Formula, Symmetry, System, Theory, Remark, Result, experiment
Nb₂Cr₄Si₅, "Ibam, No. 72", no spin, DFT-r2SCAN, -, energy of formation -0.39 eV per atom, -
La₄CoSn₈(112), "Pmm2, No. 25", -, DFT-r2SCAN, -, surface energy 0.83 J/m², -
Sc₃Rh₂Hg₃, "P6̄2m, No. 189", -, DFT-r2SCAN, -, bulk modulus 104 GPa, -
Pt5CdP, P4/mmm, -, DFT-r2SCAN, -, density 16.90 g/cm³; energy above competing phases -56 meV/atom; cohesive energy 5.11 eV/atom; states at Fermi level 0.39 per eV per atom, -
Tl₂CdSiTe₄, "I4̄2m, No. 121", -, r²SCAN+rVV10, -, volume 31.5 Å³ per atom, -
C₄S₆(104̄), "P2₁/c, No. 14", -, r²SCAN+rVV10, -, surface energy 0.18 J/m², -
CsSb₂Se₄, "P1̄, No. 2", -, r²SCAN+rVV10, -, density 5.29 g/cm³; energy above competing phases -17 meV/atom; cohesive energy 3.07 eV/atom, -
Hf₃V₂Ge₃(112̄2), "P6₃/mcm, No. 193", -, DFT-r2SCAN, -, work function 4.02 eV, -
K₂AgVSe₄, "Fddd, No. 70", -, r²SCAN+rVV10, -, volume 28.0 Å³ per atom, volume 28.67 Å³/atom (diffraction)
Zn₂Sn₂As₃P, "C2, No. 5", -, DFT-HSE06, -, theoretical least direct gap 0.97 eV; theoretical band gap with spin-orbit coupling 0.88 eV, -
ScZr₂Bi, "Cmcm, No. 63", -, r²SCAN+rVV10, -, energy of formation -0.47 eV per atom, -
Mg₄HgS₅, "I4̄, No. 82", -, DFT-r2SCAN, -, density 3.27 g/cm³; energy above competing phases 32 meV/atom; cohesive energy 3.56 eV/atom, -
Ti2WIn, P4/mmm, (001) surface, RPBE, -, adsorption energy of CO by RPBE -2.825 eV, -
Ba₃Ho₂O₅Cl₂, "I4/mmm, No. 139", -, DFT-HSE06, 4f levels left out, theoretical least direct gap 5.16 eV; theoretical band gap with spin-orbit coupling 5.04 eV, -
HoTe3, Cmcm, -, r²SCAN+rVV10, -, density 7.69 g/cm³; energy above competing phases -22 meV/atom; states at Fermi level 0.20 per eV per atom, -
CaLu₂O₄, "Pnma, No. 62", -, r²SCAN+rVV10, -, shear modulus 76 GPa; Young's modulus 189 GPa, -